First-principles data

[PBE+D3(BJ)] cubic ordered Ba0.75Sr0.25(1 1 0) (Fm-3m, #225), 10.3 Å thick film: theoretical bandgap = 0.00 eV
[GGA-PBEsol] marcasite iron ditelluride(0 1 0) (Pnnm, #58), 15.4 Å thick film: theoretical bandgap = 0.00 eV; vs measured: bulk FeTe2 (Pnnm): band gap 0.92 eV (thermal gap)
[SCAN] orthorhombic ordered Ge0.5Si0.5O2(1 0 0) (Cmmm, #65), 6.1 Å thick film: theoretical bandgap = 3.95 eV
[RPBE] CdSnAs2 (R-3m), (11-20) surface, 4.0 Å film: theoretical bandgap = 1.21 eV; vs measured: bulk CdSnAs2 (I-42d): band gap 0.26 eV
[HSE06@PBE] tetragonal CdTeMoO6 (P-421m, #113), nanosheet, 1-layer: theoretical bandgap = 4.65 eV; vs measured: bulk CdTeMoO6 (tetragonal, P-421m): band gap 3.59 eV
[LDA] Al2O3 (R-3), (11-20) surface, 4.8 Å film: theoretical bandgap = 3.42 eV; vs measured: bulk Al2O3 (phase not stated): band gap 8.8 eV (direct)
[LDA] trigonal intermetallic Fe2Ni(0001) (P-3m1, #164), 12.1 Å thick film: theoretical bandgap = 0.00 eV
[PBE+D3(BJ)] monoclinic In4AlGaAs6 (indium aluminum gallium arsenide) (Cm, #8) (remark: doubtful: the gap is so narrow that the bands may be crossed or inverted): theoretical bandgap = 0.05 eV